DFT results

Q: What does GFN1-xTB (tight binding) give for WSSe (P-6m2) (+1% biaxial strain in the (0001) plane, other dimensions held) (remark: doubtful: it relaxed to a cell whose proportions differ from the given one's by over 8%)?
A: The theoretical band gap is 1.1 eV.
As measured, WSSe (P3m1) has an optical gap of 1.89 eV (film, 1 layer, 4 K, reflectance contrast and photoluminescence).

Task: estimate the DFT (PBEsol) result for AlNiLa (No. 189).
Answer: cell volume per atom 19 Å3/atom